Calculated properties

Compound & Space group & Case & observed & Theory & Computed band gap [eV] \\
\hline
C2TiZr(110) surface & P4/mmm, No. 123 & slab thickness = 11.4 Å & - & r2SCAN+D3(BJ)-ATM & 0.00 \\
BPS4(100) surface & I-4, No. 82 & slab thickness = 13.2 Å & bulk BPS4 (alloy, Ibam): band gap = 3.3 eV (UV-vis-NIR spectroscopy) & DFT-LDA & 2.06 \\